Simulation summary

Q: What does DFT-PBEsol give for tetragonal SiO2 (I4_1/amd, tetragonal)?
A: The volume is 8.7 Å³/atom.
Experimentally, SiO2 (P3221) has a volume of 12.57 Å³/atom (diffraction).

Task: estimate the CAM-B3LYP result for CsAgCdO2 (C2/m).
Answer: volume 21.3 Å³/atom

Q: What does DFT (LDA) give for trigonal Ta2WSiC4 (P3m1, trigonal) (biaxially strained by -0.8% in the (0001) plane)?
A: The volume is 12.4 Å³/atom.

Task: estimate the PET-OMat-S (machine-learned potential) result for hexagonal Sc3NiGa3Si2 (P-62m, hexagonal).
Answer: volume 16.6 Å³/atom

Q: What does r2SCAN+rVV10 give for cubic RuRhCdSn (F-43m, cubic)?
A: The volume is 16.2 Å³/atom.

Task: estimate the HISS result for monoclinic NiBi2 (C2/m, monoclinic) (+1.6% [001] uniaxial strain).
Answer: volume 23.5 Å³/atom

Q: What does DFT (LDA) give for monoclinic HPbSeCl (C2/m, monoclinic)?
A: The volume is 22.4 Å³/atom.

Q: What does DFT-PBEsol give for orthorhombic Al2NP (Pmc2_1, orthorhombic)?
A: The volume is 14.7 Å³/atom.

Q: What does r2SCAN+SOC give for LuIn (P4/mmm)?
A: The volume is 24.5 Å³/atom.

Q: What does DFT (r2SCAN) give for hexagonal RbY2TlTe4 (P-6m2, hexagonal)?
A: The volume is 36.3 Å³/atom.

Q: What does hybrid DFT (HSE06) give for monoclinic ordered Sc0.5In0.5WN3 (Pm, monoclinic)?
A: The volume is 14.1 Å³/atom.

Task: estimate the DFT (r2SCAN) result for trigonal InAl2SbAs2 (P3m1, trigonal).
Answer: volume 26.9 Å³/atom